formula & space group & system & method & remark & result & experiment \\
\hline
CoLa$_2$O$_6$Ti & Fm$\bar{3}$m, No. 225 & - & r²SCAN & doubtful: it includes the strain energy of another functional's geometry & E$_{form}$ -3.06 eV/atom & - \\
Y3Si6N11 & P4bm & - & PBEsol & - & unit-cell parameter a 9.889 Å; c 4.847 Å; density 4.128 g/cm3; mean nearest-neighbour (NN) spacing 1.813 Å; minimum first-shell coordination distance d$_{min}$ of Si 1.678 Å; maximum first-shell Si–neighbour separation r$_{max}$ 1.753 Å & - \\
ordered Sc$_{0.8}$In$_{0.2}$N & C2/m, No. 12 & - & PET-OMAD-S (machine-learned potential) & - & E$_{form}$ -1.63 eV/atom & - \\
ordered Sn$_{0.125}$Si$_{0.375}$Ge$_{0.5}$ & P$\bar{4}$3m, No. 215 & +2% equibiaxial strain in (001) & LDA & doubtful: the gap is so narrow that the bands may be crossed or inverted & calculated lowest direct band-gap energy E$_{dir}$ 0.092 eV & - \\
O$_4$TaV & Cmmm, No. 65 & - & r²SCAN+rVV10 & - & DOS near E$_F$ (about ±0.2 eV) 0.341 states/eV per atom; spin polarization ratio near the Fermi energy 99.83 %; maximum local spin moment 1.820 μ_B & - \\
InAlAs2 & Pmn21 & - & PBE & - & calculated lowest direct band-gap energy E$_{dir}$ 0.452 eV & - \\
InGaP2 & R-3m & - & r²SCAN & - & E$_{form}$ -0.05 eV/atom & - \\
Mg$_6$O$_{12}$SW & R$\bar{3}$, No. 148 & - & PET-OMAD-S (machine-learned potential) & - & C$_{44}$ 81.28 GPa; Poisson's ratio from the Hill-averaged bulk and shear moduli 0.277; polycrystalline longitudinal sound velocity 7.433 km s⁻¹; transverse acoustic velocity v$_T$ in polycrystalline form 4.129 km s⁻¹; elastic Debye temperature θ$_D$ 632.1 K & - \\
ordered Si$_{0.5}$Ge$_{0.5}$ & Pnma, No. 62 & +3% strain along the [010] axis, no transverse cell relaxation & PBE & - & calculated electronic band gap 0.00 eV & Si0.5Ge0.5 (alloy, amorphous): optical gap 1.45 eV (film, hydrogenated a-Si,Ge:H, about 50 at.% Ge, glow discharge, Tauc plot) \\
IrMoNi$_2$Si$_4$ & Pm, No. 6 & - & r²SCAN & doubtful: it includes the strain energy of another functional's geometry & E$_{form}$ -0.40 eV/atom & - \\
AlGaMgSe$_4$ & I$\bar{4}$, No. 82 & at 1 GPa & AM05 & - & mean atomic volume 24.8 Å3/atom & - \\
NiRu & P4/mmm, No. 123 & using the NiFe cell parameters & PBE & - & DOS near E$_F$ (about ±0.2 eV) 1.182 states/eV per atom; average band velocity magnitude at E$_F$ 4.183 10⁵ m/s; maximum local spin moment 0.000 μ_B; Drude plasma energy ħω_p averaged over directions 7.920 eV; unscreened plasma energy in the basal plane 8.140 eV; Drude ħω_p (c-axis component) 7.462 eV & - \\
cadmium monosulfide (CdS) & P6$_3$mc, No. 186 & - & PET-OMAD-S (machine-learned potential) & - & mean atomic volume 24.7 Å3/atom & CdS (F-43m): volume 24.81 Å³/atom (diffraction) \\
MoNb$_2$W$_2$ & C2/m, No. 12 & - & LDA & - & mean atomic volume 16.0 Å3/atom & - \\
ordered WSe$_{0.25}$Te$_{1.75}$ & Pm, No. 6 & - & PBE+D3(BJ) & - & unit-cell parameter a 6.197 Å; b lattice parameter 3.461 Å; c 13.52 Å; density 9.781 g/cm3; mean nearest-neighbour (NN) spacing 2.721 Å; β angle of the conventional unit cell 91.86 degrees & - \\
CdHfSi2O7 & C2 & - & HSE06@PBE & - & calculated electronic band gap 5.46 eV & - \\